Calculated properties

- Ni2TiSb in Fm-3m, no. 225: r2SCAN meta-GGA cell volume per atom 14.0 A^3/atom
- Ni2GaAl in P4/mmm: GGA-PBEsol cell volume per atom 11.8 A^3/atom
- L12 Ni3Ge, (211) surface plane: r2SCAN meta-GGA work function 4.64 eV
- Na2AgAs in Cmme, no. 67: r²SCAN+rVV10 mass per unit volume 4.15 g/cm³, signed distance to the hull of all other phases (positive above) 89 meV per atom, atomisation energy per atom 2.48 eV per atom
- Al5Cr2V5O18 in P-3, no. 147: HSE06 hybrid DFT largest atomic magnetic moment 2.44 μB, net magnetization 0.00 T, energy of the lowest non-ferromagnetic order relative to the ferromagnetic state -35 meV per magnetic atom
- AgAu2 in Immm, dilute Cm solute: r2SCAN meta-GGA heat of solution of Cm on Ag's site -1.70 eV, heat of solution of Cm on Ag's site at saturation 1.01 eV, change of volume by one atom of Cm on Ag's site 12.5 Å³, binding energy of Cm on Ag's site with a vacancy 0.37 eV
- AsS3 in P321, no. 150: G0W0@r²SCAN (with r²SCAN's spin-orbit coupling added) smallest direct bandgap in single-shot GW (G₀W₀) with spin–orbit effects 3.79 eV, theoretical E_g,dir − E_g (G0W0+SOC) 0.41 eV
- Na2Cu2MgZnTe4 in P2_1/m, no. 11: r2SCAN meta-GGA cell volume per atom 26.2 A^3/atom
- MgTa2O6 in P-31m, no. 162, (10-11) surface plane: r2SCAN meta-GGA surface energy σ 0.77 J/m²
- CaMg2Zr3N6 in Fddd, no. 70, (130) surface plane: r2SCAN meta-GGA ionisation energy 3.82 eV
- ZnAl3 in Pm-3m, no. 221: r2SCAN meta-GGA cell volume per atom 15.7 A^3/atom
- Y3Ir3Sn in Cmcm, no. 63: r2SCAN meta-GGA magnetization M 0.00 μB per atom
- RbGaC9Te2 in C2/m, no. 12: r²SCAN+rVV10 formation energy per atom -0.21 eV per atom
- NaLaZr2O6 in Pmc2_1, no. 26: r2SCAN meta-GGA magnetization M 0.00 μB per atom
- MgRhCd in Cmcm, no. 63: DFT-LDA compression modulus 119 GPa
- Ta4Ni4In3Ga in P-43m, no. 215: GGA-PBEsol (remark: without spin-orbit coupling) theoretical energy gap 0.20 eV
- MgSnBi2 in I-42d, no. 122, (102) surface plane: r²SCAN+rVV10 surface energy σ 0.51 J/m²
- B4As3S4 in P-3, no. 147: HSE06 hybrid DFT theoretical energy gap 2.03 eV
- NaY5W12O32 in P2/m, no. 10, (10-2) surface plane: r2SCAN meta-GGA (remark: may be polar) surface energy σ 1.08 J/m²
- ZnInAsSe in R3m, no. 160: G0W0@r²SCAN theoretical G0W0 band gap 1.15 eV
- Nb3WSe8 in P63/mmc, (0001) surface: vdW-DF-cx work function 5.64 eV
- Ba2WO2N2 in C2/m, no. 12: HSE06 hybrid DFT theoretical minimum direct energy gap 3.91 eV, theoretical energy gap including spin-orbit interaction 3.66 eV
- TiRu3Al2 in P-3m1, no. 164: r2SCAN meta-GGA mass per unit volume 8.22 g/cm³, signed distance to the hull of all other phases (positive above) -8 meV per atom, atomisation energy per atom 5.93 eV per atom, density of states at the Fermi energy 0.55 per eV per atom
- InSnNb2S4 in P3m1: r²SCAN+rVV10 mass per unit volume 5.45 g/cm³, signed distance to the hull of all other phases (positive above) 74 meV per atom, atomisation energy per atom 4.96 eV per atom, density of states at the Fermi energy 0.44 per eV per atom
- Be2PoTe in I-42d, no. 122: r2SCAN meta-GGA compression modulus 55 GPa
- BiO2 in C2/c, (110) surface: r2SCAN meta-GGA ionisation energy 5.13 eV
- La2InAsN2 in P6_3mc, no. 186: HSE06 hybrid DFT theoretical minimum direct energy gap 1.79 eV, mass per unit volume 6.10 g/cm³
- K2Sc6Te9 in P63/mcm: r²SCAN+rVV10 modulus of rigidity 20 GPa, modulus of elasticity in tension 51 GPa
- Y11W12SiO48 in P1: r²SCAN+U modulus of rigidity 57 GPa, modulus of elasticity in tension 146 GPa
- B31 NiSi: r2SCAN meta-GGA compression modulus 181 GPa [observed: bulk modulus = 165 GPa (powder, 300 K, synchrotron X-ray diffraction in a diamond anvil cell)]
- Sb2TeSe3 in P1: HSE06 hybrid DFT theoretical minimum direct energy gap 1.08 eV, theoretical energy gap including spin-orbit interaction 1.00 eV
- AuReN2 in P63/mmc: r2SCAN meta-GGA modulus of rigidity 114 GPa, modulus of elasticity in tension 300 GPa